First-principles data

compound; symmetry; system; observed; method; volume per atom [Å^3/atom]
BaSrHf2O6; P4/mmm; P4/mmm order with 67% unlike pairs; -; DFT-LDA; 13.7
monoclinic Si4 Ti3 Zr1; Pm; -2% strain applied along the [010] axis; -; MACE-MPA-0 (machine-learned potential); 15.4
rhombohedral Co3 Ge2 S2; R-3m; -; -; PET-OMat-S (machine-learned potential); 13.9
monoclinic O4 Sc1 Ta1; Pc; -2% isotropic strain within the (010) plane; -; SevenNet-0 (machine-learned potential); 10.9
rhombohedral Cu1 In1 O2; R3m; pressurized to 1.5 GPa; Cu1 In1 O2 (R-3m) at ambient pressure: volume 13.60 Å³/atom (diffraction); PET-MAD-S 1.6 (machine-learned potential); 13.3
rhombohedral La1 Rb1 S2; R-3m; -2% isotropic strain within the (0001) plane; unstrained La1 Rb1 S2 (R-3m): volume 30.54 Å³/atom (293 K, diffraction); WC; 29.0
tetragonal Hf1 O4 Ti1; P-4m2; pressurized to 20 GPa; -; SevenNet-0 (machine-learned potential); 9.5
rhombohedral In1 Sb1 Se1 Te2; R3m; -; -; PBE+D3(BJ); 29.1
tetragonal Bi2 Cu1 O4; I4/mmm; -; Bi2 Cu1 O4 (P4/ncc): volume 15.03 Å³/atom (290 K, diffraction); MACE-MPA-0 (machine-learned potential); 14.2
trigonal Si3 Sn1; P3m1; -; -; PET-MAD-S 1.6 (machine-learned potential); 23.6
rock-salt ZrS; Fm-3m; -; ZrS (P4/nmm): volume 19.88 Å³/atom (diffraction); MACE-MPA-0 (machine-learned potential); 17.9
cubic O6 Pb2 Ru1 Zr1; Fm-3m; -; -; GGA-PBEsol; 13.1
Sc6Co7Al16; Fm-3m; -; -; GGA-PBE; 15.1
type-VIII clathrate Si; -; +1.2% strain applied along the [001] axis; unstrained Si (Fd-3m): volume 20.02 Å³/atom (diffraction); DFT-LDA; 21.8
rhombohedral Ge5 Si9; R3m; -; -; GGA-PBEsol; 20.9
ZrTi3N4; P4/mmm; -; -; GGA-PBEsol; 10.0